DFT results

[r²SCAN] cubic YC12 in Fm-3m, #225: average volume per atom = 7 Å³ per atom
[GGA-PBEsol] monoclinic Ga2Al6P6BiSb in Cm, #8, at 0.5 GPa: average volume per atom = 22 Å³ per atom
[PET-OMat-S (machine-learned potential)] hexagonal ZnAuSb in P63mc, #186: average volume per atom = 22 Å³ per atom
[HSE06] KNaSr2Cl6 in R3, -1.6% biaxial strain in the (10-10) plane: average volume per atom = 31 Å³ per atom
[GGA-PBEsol] tetragonal ordered Hf0.5Ti0.5GeO4 in I-4, #82, ε_biax = +1.6% in the (001) plane: average volume per atom = 10 Å³ per atom
[GGA-PBEsol] orthorhombic SrPd5Ge2 in Immm, #71, ε_biax = +2.4% in the (001) plane: average volume per atom = 18 Å³ per atom
[CHGNet 0.3.0 (machine-learned potential)] K2CuC2O6 in Fdd2: average volume per atom = 15 Å³ per atom [experiment: volume = 14.11 Å³/atom (diffraction)]
[r²SCAN] rhombohedral Ta5In2C3 in R-3m, #166: average volume per atom = 15 Å³ per atom
[GGA-PBEsol] AlB2-type molybdenum diboride, ε_biax = -3% in the (11-20) plane: average volume per atom = 8 Å³ per atom [experiment: unstrained MoB2 (P6/mmm): volume = 8.27 Å³/atom (diffraction)]
[PET-OMat-S (machine-learned potential)] HfIr5In4 in P4/mmm: average volume per atom = 17 Å³ per atom
[TPSS] rhombohedral aluminum antimonide in R-3m, #166, at 6 GPa: average volume per atom = 21 Å³ per atom [experiment: AlSb (F-43m) at ambient pressure: volume = 28.86 Å³/atom (diffraction)]
[PET-MAD-S 1.6+D3(BJ) (machine-learned potential)] trigonal Cd6S2SeTe3 in P3m1, #156: average volume per atom = 30 Å³ per atom